Simulation summary

At the r²SCAN+rVV10 level, Ta2AlGd2RbO10 (space group P21/c, monoclinic) shows a bulk modulus of 101 GPa. According to r2SCAN, Ru2CsSi2 (space group I4/mmm, tetragonal) has a magnetic moment of 0.0 μB/atom. According to r²SCAN+U, spinel Ni2GeO4 has a share of the equilibrium shape on its main form of face of 42 %, a flatness of the equilibrium shape of 1 and an elongation of the equilibrium shape of 1. At the r2SCAN level, Pt3Ni2Ta4 (space group Cmmm, orthorhombic) shows a formation energy of -0.6 eV/atom. According to HSE06, CuLiKPO4 (space group P21, monoclinic) has a magnetic moment of 0.0 μB/atom. At the r2SCAN level, Y3O3TeI (space group P4/nmm, tetragonal) shows a bulk modulus of 40 GPa. According to r²SCANh, Cu24As7PoS31Br (space group Cm, monoclinic) has a calculated band gap of 0.7 eV. At the r2SCAN level, SnIn2Ni3 (space group P-6m2, hexagonal) shows a bulk modulus of 122 GPa. At the r2SCAN level, the (116) surface of Zn3SeS2 (space group I-4m2) shows an ionization potential of 6.2 eV. At the r2SCAN level, In2LiN2 (space group P63/mmc, hexagonal) shows a magnetic moment of 0.0 μB/atom. At the r2SCAN level, Ag4Mg2La3As6 (space group P31m, trigonal) shows a formation energy of -0.9 eV/atom. At the r²SCAN+rVV10 level, the Vac_Ag^× defect in Sn3CdAg2Se2S6 (space group R-3m, rhombohedral) (Ag-rich chemical potentials) shows a formation energy of 1.1 eV. At the HSE06 level, Ta2LaCsO7 (space group Pmc21, orthorhombic) shows a calculated band gap of 4.2 eV. At the HSE06 level, Li2CaOS (space group P63/mmc) shows a calculated band gap of 4.9 eV. According to r²SCAN+rVV10, NiHgF6 (space group R-3, rhombohedral) has a formation energy of -1.7 eV/atom. According to r2SCAN, V6MoTc2 (space group C2/m) has a shear modulus of 102 GPa and a Young's modulus of 267 GPa. According to r²SCAN+rVV10, Mo6AcLiSe6S2 (space group P-1, triclinic) has a shear modulus of 44 GPa and a Young's modulus of 112 GPa. According to r2SCAN, Bi4Ti9O18 (space group P-1) has a volume of 16 Å³/atom. At the a learned potential, on a structure that the potential relaxed and DFT didn't level, CsTi9AlSn2Bi4 (space group P-6m2) shows a volume by a learned potential, on a structure that it relaxed and DFT didn't of 23.57 Å³ per atom, a formation energy by a learned potential, on a structure that it relaxed and DFT didn't of -0.310 eV per atom and an energy above rivals by a learned potential, on a structure that it relaxed and DFT didn't of 59 meV per atom. According to r²SCAN+rVV10, wurtzite InAs (space group P63mc) has a calculated band gap of 0.2 eV. Measurements on InAs (wurtzite, P63mc) find a band gap of 0.48 eV (nanostructure, 10 K, polarized photocurrent spectroscopy). According to r2SCAN, IrMg2 (space group I4/mmm, tetragonal) has a formation energy of -0.4 eV/atom. At the r2SCAN level, AlTi3H (space group Pm-3m, cubic) shows a formation energy of -0.4 eV/atom. According to r²SCAN+U, FeNi19O20 (space group P-1, triclinic) has a bulk modulus of 210 GPa. According to r2SCAN, AgTa36Si17C18 (space group P-6m2, hexagonal) has a formation energy of -0.5 eV/atom.